Computed values

compound & space group & system & method & remark & result & measured \\
\hline
VNbSe4 & Cmmm & (100) surface, 13.0 Å film & LDA & doubtful & work function φ 5.0 eV & - \\
TiN & P6$_{3}$/mmc, No. 194 & (10$\bar{1}$0) surface, 5.0 Å film & r2SCAN & - & average DOS within approximately ±0.2 eV of the Fermi level 0.320 states/eV per atom & - \\
BeCdSn$_{2}$P$_{4}$ & I$\bar{4}$, No. 82 & - & PBE & - & E$_{form}$ -0.2 eV atom⁻¹ & - \\
Li$_{3}$LaCSe & P3m1, No. 156 & - & PBEsol & - & conduction-band effective mass 0.70 m_0 & - \\
rock-salt TiC & - & - & SevenNet-0 (machine-learned potential) & - & cell volume per atom 10 A^3/atom & volume 10.13 Å³/atom (diffraction) \\
HfSeTe & P3m1, No. 156 & 2D slab, 1 layer & MACE-MPA-0 (machine-learned potential) & doubtful: it includes the strain energy of another functional's geometry & E$_{form}$ -1.1 eV atom⁻¹ & - \\
Mg$_{2}$GeSiO$_{6}$ & R3, No. 146 & neutral antisite Mg on the Ge sublattice, 40-atom cell & revPBE & - & theoretical max. energy gap near E$_{F}$ 4.650 eV; theoretical HOMO-LUMO energy gap ΔE$_{HL}$ 0.000 eV & - \\
Ta$_{3}$WMo$_{2}$ & Amm2, No. 38 & (010) surface, 9.6 Å film & r2SCAN & - & theoretical energy band gap 0.0 eV & - \\
ScAl2In3N6 & P2/m & - & PET-OMat-S (machine-learned potential) & - & E$_{form}$ -0.4 eV atom⁻¹ & - \\
ordered Hf$_{0.5}$Ti$_{0.5}$C & P4/mmm, No. 123 & (110) surface, 11.2 Å film & rev-vdW-DF2 & - & average DOS within approximately ±0.2 eV of the Fermi level 0.193 states/eV per atom & - \\
InGaPSb & Pmm2, No. 25 & - & vdW-DF2 & doubtful: it includes the strain energy of another functional's geometry & ΔH$_{mix}$ relative to Ga$_{2}$PSb (P$\bar{4}$m2) and In$_{2}$PSb (P$\bar{4}$m2) 18.80 meV per atom & - \\
BeZnSeTe & P3m1, No. 156 & - & PBE & - & lattice parameter along the a axis 4.019 Å; lattice parameter c 6.605 Å & - \\